Q: What does PBE+U give for orthorhombic Y$_{2}$FeSbO$_{7}$ (Imma, no. 74)?
A: The magnetic moment per atom is 0.00 μ_B/atom.

Task: estimate the PBE+U result for orthorhombic gadolinium nickel arsenide (GdNi$_{5}$As$_{3}$) (Cmcm, no. 63).
Answer: magnetic moment per atom 0.00 μ_B/atom

Q: What does LDA (VWN) give for CrSBr (Pmmn) (+0.8% uniaxial strain along [001])?
A: The magnetic moment per atom is 1.00 μ_B/atom.
As measured, unstrained CrSBr (orthorhombic layered van der Waals, Pmmn) has a saturation moment per atom of 0.9167 μB (single crystal, in a saturating field, magnetization).

Q: What does PBEsol give for tetragonal barium vanadium ruthenium oxide (Ba$_{2}$VRuO$_{6}$) (P4/mmm, no. 123) (remark: doubtful)?
A: The magnetic moment per atom is 0.14 μ_B/atom.